First-principles data

Q: What does GGA-PBE give for TiSiC2 (P3m1) (remark: without LO-TO splitting)?
A: The highest phonon wavenumber at q = 0 (without LO–TO splitting) is 806 1/cm.

Task: estimate the GGA-PBE result for orthorhombic HgCuKI4 (#16) (remark: without LO-TO splitting).
Answer: highest phonon wavenumber at q = 0 (without LO–TO splitting) 125 1/cm

Task: estimate the r²SCAN result for monoclinic BiAgO2 (#15) (remark: without LO-TO splitting).
Answer: highest phonon wavenumber at q = 0 (without LO–TO splitting) 418 1/cm

Q: What does WC give for cubic Al6La (#221) (remark: without LO-TO splitting)?
A: The highest phonon wavenumber at q = 0 (without LO–TO splitting) is 582 1/cm.

Task: estimate the PET-OMat-S+D3(BJ) (machine-learned potential) result for hexagonal ordered W0.5Mo0.5Se2 (#187) ((0001) in-plane biaxial strain of +3%) (remark: without LO-TO splitting).
Answer: highest phonon wavenumber at q = 0 (without LO–TO splitting) 337 1/cm

Experimentally, unstrained TiO2 (anatase, I41/amd) has a highest zone-centre phonon of 639 cm⁻¹ (powder, Raman).
Task: estimate the GFN1-xTB (tight binding) result for anatase TiO2 (I41/amd) (+2% biaxial strain in the (001) plane, other dimensions held) (remark: without LO-TO splitting).
Answer: highest phonon wavenumber at q = 0 (without LO–TO splitting) 485 1/cm

Q: What does SevenNet-0 (machine-learned potential) give for tetragonal Hf2PbBaO6 (#123) (remark: without LO-TO splitting)?
A: The highest phonon wavenumber at q = 0 (without LO–TO splitting) is 730 1/cm.

Q: What does DFT-LDA give for hexagonal In (#194) (remark: without LO-TO splitting)?
A: The highest phonon wavenumber at q = 0 (without LO–TO splitting) is 110 1/cm.

In the lab, Bi2Se3 (R-3m) shows a highest zone-centre phonon of 172 cm⁻¹ (rhombohedral alpha, single crystal, Raman spectroscopy).
Q: What does PBE+D3 give for rhombohedral Bi2Se3 (remark: without LO-TO splitting)?
A: The highest phonon wavenumber at q = 0 (without LO–TO splitting) is 178 1/cm.

Q: What does GGA-PBEsol give for B1 ZrN (remark: without LO-TO splitting)?
A: The highest phonon wavenumber at q = 0 (without LO–TO splitting) is 502 1/cm.

Task: estimate the rev-vdW-DF2 result for orthorhombic ordered PbS0.25Se0.75 (#25) (remark: without LO-TO splitting).
Answer: highest phonon wavenumber at q = 0 (without LO–TO splitting) 172 1/cm

Q: What does AM05 give for rock-salt BiY (#225) (remark: without LO-TO splitting)?
A: The highest phonon wavenumber at q = 0 (without LO–TO splitting) is 146 1/cm.

Q: What does rigid-ion Morse (force field) give for rhombohedral ordered Mg0.5Zn0.5O (#166) ((0001) in-plane biaxial strain of -1.5%) (remark: without LO-TO splitting)?
A: The highest phonon wavenumber at q = 0 (without LO–TO splitting) is 722 1/cm.

Q: What does PET-OMat-S (machine-learned potential) give for cubic Mn3Pt (#221) (remark: not the ground state; without LO-TO splitting)?
A: The highest phonon wavenumber at q = 0 (without LO–TO splitting) is 229 1/cm.

Q: What does SevenNet-0 (machine-learned potential) give for fluorite-type CoSi2 (Fm-3m) (remark: without LO-TO splitting)?
A: The highest phonon wavenumber at q = 0 (without LO–TO splitting) is 319 1/cm.

Q: What does SevenNet-0 (machine-learned potential) give for Fe2MnNi (R-3m) (remark: without LO-TO splitting)?
A: The highest phonon wavenumber at q = 0 (without LO–TO splitting) is 303 1/cm.